DFT results

According to DFT-PBE, ordered Hf<sub>0.75</sub>Zr<sub>0.25</sub>O<sub>2</sub> [Amm2, No. 38] has a CBM effective mass of 0.87 m_0.

According to LAK, ThBi2 [P4/nmm] (remark: doubtful: it includes the strain energy of another functional's geometry) has a formation energy from the elements of -0.51 eV atom⁻¹.

At the DFT-PBEsol level, Ge5STe4 [Cm] (-1.2% biaxial strain in the (001) plane) shows an E<sub>strained</sub> − E<sub>unstrained</sub> of 1.982 meV per atom and an avg. in-plane stress (+ = tension) of -0.984 GPa.

At the GFN1-xTB (tight binding) level, rutile (TiO<sub>2</sub>) (+3% biaxial strain in the (110) plane) shows a volume per atom of 9.7 Å3/atom. As measured, unstrained TiO2 (P42/mnm) has a volume of 10.41 Å³/atom (diffraction).

At the optB86b-vdW level, the tungsten tin sulfide W<sub>3</sub>SnS<sub>8</sub> [Imm2, No. 44] (remark: doubtful: it includes the strain energy of another functional's geometry) shows a formation energy from the elements of -0.65 eV atom⁻¹.

According to DFT-PBE, the silver scandium telluride AgScTe<sub>2</sub> [P4/mmm, No. 123] (at 1 GPa) has a DOS near E<sub>F</sub> (about ±0.2 eV) of 0.425 states/eV per atom and a mean carrier speed at the Fermi energy of 4.823 10⁵ m/s.

At the SevenNet-0 (machine-learned potential) level, sillimanite (Al<sub>2</sub>SiO<sub>5</sub>) [Pnma, No. 62] shows a formation energy from the elements of -2.97 eV atom⁻¹. In experiments on it, the formation enthalpy is -2586.1 kJ/mol (sillimanite, 298 K, assessed for consistency with phase equilibria).

At the MACE-MPA-0 (machine-learned potential) level, CoNi<sub>3</sub>GeSi<sub>3</sub> [Pm, No. 6] (+2% biaxial strain in the (010) plane) shows a volume per atom of 12.4 Å3/atom.

According to DFT (LDA), the cadmium tin sulfide CdSnS<sub>2</sub> [R3m, No. 160] (+1.5% uniaxial strain along [1-100], other dimensions held) has a calculated band gap of 0.63 eV.

At the PBE+U level, the europium mercury phosphide EuHg<sub>2</sub>P<sub>4</sub> [Fddd, No. 70] shows a formation energy from the elements of -0.15 eV atom⁻¹.

At the DFT-PBEsol level, Sr2MgWO6 [I4/m] shows a formation energy from the elements of -2.87 eV atom⁻¹.

According to DFT-PBE, intermetallic ScFeRh [Imma, No. 74] (+1.5% biaxial strain in the (001) plane) has an a-axis lattice constant of 4.895 Å, a lattice parameter b of 5.467 Å, a c lattice constant of 7.034 Å, a density of 7.188 g/cm3, a mean nearest-neighbour distance of 2.621 Å and a d<sub>min</sub>(Fe–first shell) of 2.447 Å.

According to DFT-PBEsol, Ta<sub>3</sub>SbS<sub>10</sub> [P4mm, No. 99] has a DOS near E<sub>F</sub> (about ±0.4 eV) of 0.281 states/eV per atom.

According to DFT-PBEsol, the titanium nickel silicide TiNiSi<sub>4</sub> [P2/c, No. 13] (at 5 GPa) has a longest Ti bond length in the first coordination shell of 2.635 Å and a relative volume variation of -3.821 %.

At the DFT-PBE level, the titanium vanadium silicide TiVSi<sub>4</sub> [Amm2, No. 38] (remark: doubtful: it includes the strain energy of another functional's geometry) shows a formation energy from the elements of -0.39 eV atom⁻¹.

According to DFT (LDA), WVS4 [#187] has a calculated band gap of 0.00 eV.